Computed values

CuO (#131) / r2SCAN / E_form -0.8 eV/atom [expt.: CuO (C2/c): formation enthalpy = -156.06 kJ/mol (298 K)]
EuH2B2O3 (#157) / r2SCAN / ρ_calc 5.19 g cm⁻³ / energy relative to competing phases 11 meV atom⁻¹ / cohesive energy (E_coh) 5.49 eV/atom
Ag2SrI4 (R3m) / r2SCAN+rVV10 / net magnetic moment μ 0.0 Bohr magnetons per atom
Li2NiOsO6 (R3) / r2SCAN+rVV10 / calculated E_g^dir 0.42 eV
Hg2RbF6 (#123) / r2SCAN, from the elastic constants / longitudinal sound velocity v_l (polycrystalline average) 4.04 km s⁻¹ / polycrystalline shear wave velocity v_s 1.87 km s⁻¹ / elastic Debye temperature 230 K
CuBiCs2Cl6 (#99) / HSEsol / calculated E_gap 1.1 eV
MgCoN (P42/mmc) / r2SCAN / ρ_calc 4.42 g cm⁻³ / energy relative to competing phases 188 meV atom⁻¹ / cohesive energy (E_coh) 4.07 eV/atom / total density of states (TDOS) at E_F 0.23 per eV per atom
LaGe3 (#194), spin polarization neglected / PBE / E_form -0.5 eV/atom
defect chalcopyrite In2CdTe4 (#82) / r2SCAN / ρ_calc 5.56 g cm⁻³ / energy relative to competing phases -18 meV atom⁻¹ / cohesive energy (E_coh) 2.65 eV/atom [expt.: density = 5.9 g/cm³ (defect chalcopyrite)]
CsAlAs2S5 (C2) / an optimally tuned hybrid with spin-orbit coupling / calculated E_gap 3.9 eV
Fe4Ta7Si2C7 (#139) / r2SCAN / volume per atom 11 Å3/atom
MoLa2O4F (#87), spin polarization neglected / PBE / E_form -3.1 eV/atom
MnP-type RhSb / PBE / volume per atom 19 Å3/atom [expt.: volume = 18.23 Å³/atom (diffraction)]
LuScF6 (Fm-3m) / HSE06 / calculated E_gap 9.4 eV
MoMn2O5 (#141) / r2SCAN / calculated E_g^dir 0.86 eV
Mn5Ni4F18 (#136) / r2SCAN+U / ρ_calc 4.27 g cm⁻³ / energy relative to competing phases 5 meV atom⁻¹
CrZnF6 (#148) / r2SCAN / ρ_calc 4.02 g cm⁻³ / energy relative to competing phases -37 meV atom⁻¹ / cohesive energy (E_coh) 3.97 eV/atom
Hg2TeO3 (Pma2) / r2SCAN+rVV10 / E_form -0.7 eV/atom
MgLi2Br4 (#65) / r2SCAN+rVV10 / net magnetic moment μ 0.0 Bohr magnetons per atom
AuCs (#62) / r2SCAN / net magnetic moment μ 0.0 Bohr magnetons per atom
RuRbF6 (#166) / r2SCAN / maximum atomic magnetic moment μ_max 1.62 Bohr magnetons / volume magnetization μ_0M 0.00 T / ferromagnetic stabilization energy relative to the lowest competing magnetic order -2 meV per magnetic atom
Pu3RaRb4O12 (#8) / r2SCAN+rVV10 / net magnetic moment μ 0.0 Bohr magnetons per atom
GaMnFe2 (#166) / r2SCAN (remark: the magnetic order is undecided) / net magnetic moment μ 2.1 Bohr magnetons per atom
SnTiS3 (#62) / PBEsol, Reuss's bound at 300 K / PBEsol Reuss bulk modulus K_R at 300 K 30 GPa